Simulation summary

Crystal, Symmetry, Case, Functional, Remark, Calculated energy band gap [eV], experiment
Zn3PbSSe3, Pmm2, -, LDA+U, -, 0.6, -
BaSiP2O8, C2/m, "ε = -3% along [010], all other strain components zero", DFT-r2SCAN, -, 6.3, -
GaB2N2P, I-4m2, "(110) biaxial strain, ε = -0.5%", DFT-HSE06, -, 1.9, -
FeGa, P6/mmm, -, PBEsol+DMFT, -, 0.0, -
Mg6RhAg, I4/mmm, -, DFT-HSE06, -, 0.0, -
ordered Cd0.25Zn0.75Se, R3m, "biaxially strained by +2.4% in the (11-20) plane, cell otherwise fixed", DD-RSH-CAM, -, 1.8, "Cd0.25Zn0.75Se (alloy, F-43m): band gap 2.46 eV (film, 15 K, photoluminescence)"
Al2Ga3YN6, P-4m2, constrained to the ScGa3Al2N6 lattice, DFT-HSE06, -, 3.0, -
SrAgO2, C2/m, +2.4% uniaxial strain along [001], DFT (LDA), -, 0.6, -
Al2Cu2S3Te, C2, "(100) biaxial strain, ε = +0.75%", DFT-PBEsol, -, 1.1, -
Cd2Ca2AsS2Cl, Imm2, constrained to the Ca2Mg2AsS2Cl lattice, r2SCANh, -, 1.8, -
ordered CuGa0.5In1.5, P-4m2, -, DFT-HSE06, -, 0.0, -
fcc Pd, -, uniaxial strain ε = -1.6% along [111], BLYP, -, 0.0, "unstrained Pd (Fm-3m): band gap 0 eV (a metal, no gap)"
TiCs2Se3, Cmcm, "(010) biaxial strain, ε = -1%", DFT-HSE06, -, 1.8, -
Al4InBSb6, P3m1, -, WC, -, 0.0, -
SnZnNiCo, F-43m, -, HSE12s, -, 0.0, -
In3NAsSb, P3m1, uniaxial strain ε = -0.5% along [1-100], HSE12, -, 0.0, -
ZnPd3In2, P4/mmm, -, DFT-r2SCAN, -, 0.0, -
B3 ZnO, -, uniaxial strain ε = -0.8% along [110], DFT-HSE06, -, 2.4, "unstrained ZnO (zinc blende, F-43m): band gap 3.27 eV"
Ba6SSe3Te2, C2/m, -, AM05, -, 1.7, -
Na2AsPS4, P1, "ε = +2% along [001], all other strain components zero", r2SCAN0, -, 3.2, -
Sb4S5, P2_1, at 1 GPa, HSE06+D3(BJ), -, 1.8, -
YGeS, P4/nmm, -, DFT-r2SCAN, -, 0.0, -
Al3Rh2, P-3m1, -, TM, -, 0.0, -
SnAlZr6, P4/mmm, -, BEEF-vdW, -, 0.0, -
InFeBa2O6, Fm-3m, -, DFT-PBEsol, not the ground state, 0.0, -
Al4PAsSb2, R3m, +2.4% shear deformation between [1-100] and [11-20], DFT-HSE06, -, 1.0, -
Mo3S3Se2Te, Cm, -, DFT (LDA), -, 0.7, -
zinc-blende BeS, F-43m, -, r2SCAN0, -, 5.0, band gap 5.5 eV
Ta3NbCo4Ge4, P-43m, "+1% uniaxial strain along [110], other dimensions held", DFT-HSE06, -, 1.7, -
LuRhF6, R-3, -, DFT-HSE06, -, 4.5, -
TiZr3, Pm-3m, -, N12-SX, -, 0.0, "Ti0.25Zr0.75 (alloy, α (hcp), P63/mmc): band gap 0 eV (a metal, no gap)"
ErKTe2, R-3m, -, DFT-HSE06, doubtful, 2.0, -